rev-vdW-DF2 gives PbSiAsSb (R3m) a formation energy of 0.17 eV per atom.
PBE+D3(BJ) predicts that InGaSeTe (R3m) has a formation energy of -0.39 eV per atom.
TPSS gives Ru3Al (Immm) (remark: doubtful: it includes the strain energy of another functional's geometry) a formation energy of -0.14 eV per atom.
GGA-PBEsol predicts that GaAlPAs (R3m) has a formation energy of -0.41 eV per atom.
r²SCAN predicts that RuAg4 (P-1) (remark: not the ground state; doubtful: it includes the strain energy of another functional's geometry) has a formation energy of 0.41 eV per atom.
SCAN predicts that TiNiAl (Amm2) (remark: doubtful: it includes the strain energy of another functional's geometry) has a formation energy of -0.56 eV per atom.
GGA-PBEsol gives Pd4Ga3Si (R3) (remark: doubtful: it includes the strain energy of another functional's geometry) a formation energy of -0.68 eV per atom.
PBE+U gives Ir2MnF12 (I-42d) a formation energy of -2.06 eV per atom.
MACE-MPA-0 (machine-learned potential) predicts that HfMoZr2S8 (C2/m) has a formation energy of -1.25 eV per atom.
MACE-MPA-0 (machine-learned potential) gives Cs2InScH6 (Fm-3m) a formation energy of -0.18 eV per atom.
PET-OMat-S (machine-learned potential) gives AgCdSb (F-43m) a formation energy of 0.01 eV per atom.
GGA-PBEsol gives rock-salt SiC (Fm-3m) a formation energy of 0.38 eV per atom. In experiments on SiC (3C, F-43m), the formation enthalpy is -62.7 kJ/mol (298 K).
GGA-PBE predicts that NiAs-type CrSb (P63/mmc) (started as P63/mmc) has a formation energy of 0.10 eV per atom. In experiments on it, the formation enthalpy is -6 kJ/mol (give or take 0.028, at 298 K, by direct synthesis calorimetry).
vdW-DF-C09 predicts that InSi2SbO8 (I-4m2) has a formation energy of -2.02 eV per atom.
PBE+D3(BJ) predicts that Mg3Cd3S5Se (P3m1) (remark: doubtful: it includes the strain energy of another functional's geometry) has a formation energy of -1.08 eV per atom.
DFT-LDA gives SnGeO4 (P-421m) (remark: doubtful: it includes the strain energy of another functional's geometry) a formation energy of -1.98 eV per atom.
TPSS gives WSiC2 (P3m1) (P3m1-type order, 38% pairs of dissimilar atoms) (remark: doubtful: it includes the strain energy of another functional's geometry) a formation energy of 0.22 eV per atom.
revPBE predicts that HgCdC2O6 (R-3) (remark: doubtful: it includes the strain energy of another functional's geometry) has a formation energy of -1.10 eV per atom.
vdW-DF-C09 gives Cd5STe4 (I4/mmm) a formation energy of -0.31 eV per atom.
GGA-PBE predicts that HgBe2S3 (P63mc) has a formation energy of -0.60 eV per atom.
GGA-PBE gives ZrNb4C2N3 (R-3m) a formation energy of -0.92 eV per atom.
PBE+D3(BJ) gives W2SSe3 (P-6m2) a formation energy of -0.66 eV per atom.
WC gives alpha-quartz SiO2 (P3221) (remark: doubtful: it includes the strain energy of another functional's geometry) a formation energy of -2.77 eV per atom. Experiment gives it a formation enthalpy of -910 kJ/mol (α quartz, 298 K).
GGA-PBE gives Cu2MgHfSe4 (P-3m1) a formation energy of -0.58 eV per atom.
r²SCAN gives La5In3 (P63/mcm) a formation energy of -0.49 eV per atom.
GGA-PBEsol predicts that LiCaHSiO4 (P21) has a formation energy of -2.58 eV per atom.
GGA-PBE predicts that TaRuC2 (P4/mmm) has a formation energy of 0.14 eV per atom.
LAK gives PbSi3C3Sn (P3m1) (remark: doubtful: it includes the strain energy of another functional's geometry) a formation energy of 0.29 eV per atom.
r²SCAN gives Pb3Hf2O7 (I4/mmm) (remark: doubtful) a formation energy of -2.42 eV per atom.
r2SCAN+SOC gives Ti3P-type Nb3Si (remark: doubtful: it includes the strain energy of another functional's geometry) a formation energy of -0.48 eV per atom.
PET-OMat-S (machine-learned potential) predicts that In2AlSb3 (C2221) has a formation energy of -0.12 eV per atom.
rev-vdW-DF2 predicts that SnMgSe2 (P-6m2) (remark: doubtful: it includes the strain energy of another functional's geometry) has a formation energy of -0.62 eV per atom.